[PET-OMat-S (machine-learned potential)] Be2Ta3 [P4/mbm]: atomic volume = 14.2 Å³ per atom
[r2SCAN meta-GGA] orthorhombic InGaO₃ [Pnma]: atomic volume = 10.6 Å³ per atom [measured: InGaO3 (P63/mmc): volume 11.42 Å³/atom (diffraction)]
[PBE+D3(BJ)] monoclinic VSn₃S₈ [P2/m]: atomic volume = 21.1 Å³ per atom
[PBE+U] monoclinic Y₂Mn₃Sb₃O₁₄ [C2/m]: atomic volume = 12.4 Å³ per atom
[DFT (PBEsol)] Hf4CrN5 [I4/m], -1% biaxial strain in the (001) plane: atomic volume = 10.7 Å³ per atom
[Tersoff (force field)] cubic Si₇C [P4̄3m]: atomic volume = 17.0 Å³ per atom
[r2SCAN meta-GGA] tetragonal Co₂ZrSi₂ [I4/mmm], -2.25% [110] uniaxial strain: atomic volume = 13.2 Å³ per atom
[PBE+D3] cubic SiSb₂ [Pa3̄]: atomic volume = 25.2 Å³ per atom
[DFT (PBEsol)] Fe2CoNi [P4/mmm]: atomic volume = 11.0 Å³ per atom
[DFT (PBEsol)] MgIr2O4 [Fd-3m]: atomic volume = 11.6 Å³ per atom
[SevenNet-0 (machine-learned potential)] MnPtNi6 [Fm-3m], +1.2% biaxial strain in the (111) plane: atomic volume = 11.8 Å³ per atom
[r2SCAN meta-GGA] SiGe [P3m1], +2% biaxial strain in the (10-10) plane: atomic volume = 22.1 Å³ per atom
[r2SCAN meta-GGA] LuNbO4 [P-4m2], at 2.5 GPa: atomic volume = 11.1 Å³ per atom
[DFT-LDA] rhombohedral Si₂CSn [R3m], at p = 2 GPa: atomic volume = 15.7 Å³ per atom
[SevenNet-l3i5 (machine-learned potential)] rhombohedral cadmium metasilicate [R32]: atomic volume = 10.5 Å³ per atom [measured: CdSiO3 (P21/c): volume 12.62 Å³/atom (293 K, diffraction)]
[PET-OMat-S (machine-learned potential)] TaNbCo4 [F-43m], -1.6% uniaxial strain along [001]: atomic volume = 12.6 Å³ per atom
[rev-vdW-DF2] GeBi2Sb2Te7 [P3m1], -1% biaxial strain in the (0001) plane: atomic volume = 32.2 Å³ per atom
[optB88-vdW] orthorhombic PtSi₂C₂Sn [Imm2], +2% [100] uniaxial strain: atomic volume = 14.6 Å³ per atom
[PET-OMAD-S (machine-learned potential)] monoclinic Sn₄Ge₃Si₅ [Cm], ε_biax = -1% in the (010) plane: atomic volume = 27.0 Å³ per atom
[MACE-MPA-0 (machine-learned potential)] orthorhombic lead scandium niobate [Amm2]: atomic volume = 14.5 Å³ per atom
[DFT (PBEsol)] rhombohedral CuAl₅ [R3̄c]: atomic volume = 15.4 Å³ per atom
[DFT (PBEsol)] trigonal TiTaNb₂Co₈ [P3m1]: atomic volume = 12.1 Å³ per atom
[DFT (PBEsol)] wurtzite beryllium telluride, ε_biax = -2.25% in the (0001) plane: atomic volume = 21.2 Å³ per atom
[DFT-LDA] orthorhombic disilicon dinitride oxide [Cmc2₁], ε_biax = -3% in the (001) plane: atomic volume = 11.1 Å³ per atom [measured: unstrained Si2N2O (Cmc21): volume 11.70 Å³/atom (diffraction)]